formula & space group & functional & result & observed \\
\hline
CoCl$_2$ & P4$_2$/nmc & r2SCAN+U+rVV10 & largest atomic moment 2.57 μB; magnetisation 0.00 T; lead of parallel spins over the best other order -27.2 meV per magnetic atom & CoCl2 (rhombohedral, R-3m): ordered moment 3.1 μB (for Co, neutron diffraction) \\
Sr$_3$Ta$_2$O$_8$ & C2/c & an estimate of Ce³⁺'s light (PBEsol ΔSCF and a learned potential's force constants, scaled to measurement) & estimated energy of Ce³⁺'s 5d-4f emission 2.77 eV & - \\
Ca2Sc2O5 & Cmcm & PBE0 & computed band gap 5.69 eV & - \\
Li$_2$Ba$_3$(O$_2$)$_4$ & P-1 & hybrid DFT (HSE06) & computed band gap 4.31 eV & - \\